DFT results

Crystal; Symmetry; Case; Method; Remark; Highest zone-center phonon [cm⁻¹]; expt.
BaMnPBi; I4/mmm; -; SevenNet-0 (machine-learned potential); without LO-TO splitting; 232; -
zincblende AlAs; -; -3% (001) biaxial strain; GGA-PBE; without LO-TO splitting; 362; unstrained AlAs (zinc blende, F-43m): highest zone-centre phonon 363 cm⁻¹ (Raman)
alpha′-InAg3; Pm-3m; +0.5% (110) biaxial strain; SevenNet-l3i5 (machine-learned potential); without LO-TO splitting; 126; -
NiPtMn2Sb2; P-62m; -; PET-OMat-S (machine-learned potential); without LO-TO splitting; 228; -